First-principles data

| Formula | Space group | Case | Method | Remark | E_f [eV per atom] | observed |
|---|---|---|---|---|---|---|
| hexagonal Cd₄P₂Se | P6̄m2, #187 | - | PET-OMAD-S (machine-learned potential) | - | -0.09 | - |
| orthorhombic VHf₂NbO₈ | Cmm2, #35 | - | DFT-PBEsol | - | -3.08 | - |
| CoAgCu | Imm2 | - | DFT-PBEsol | - | 0.36 | - |
| WC-type MoN | - | - | SevenNet-0 (machine-learned potential) | - | -0.42 | MoN (phase not stated): formation enthalpy -70 kJ/mol |
| rocksalt InN | - | initial structure: rock salt | PET-OMAD-S (machine-learned potential) | - | 0.15 | InN (P63mc): formation enthalpy -4.8 kcal/mol (298 K) |
| hexagonal CuF | P6₃mc, #186 | - | LAK | doubtful: it includes the strain energy of another functional's geometry | -1.32 | - |
| beta-Si₃N₄ | - | starting from the P63 structure | DFT-PBEsol | - | -1.26 | formation enthalpy -828 kJ/mol (powder, 298.15 K, fluorine combustion calorimetry) |
| CdHgO2 | P3m1 | - | RPBE | - | -0.44 | - |